At the DFT (r2SCAN) level, Na2NbAsO6 (#74) shows a calculated band gap of 2.72 eV. At the DFT (r2SCAN) level, Ca6Ir2Ge (#140) shows a calculated band gap of 0.00 eV. At the DD-RSH-CAM with spin-orbit coupling level, Li4GeO4 (#63) shows a calculated band gap of 8.66 eV. At the HSE06+D3 level, BiTeCl (P63mc) shows a calculated band gap of 1.72 eV. Measurements on BiTeCl (P63mc) find a band gap of 0.7 eV (polar hexagonal layered, optical spectroscopy).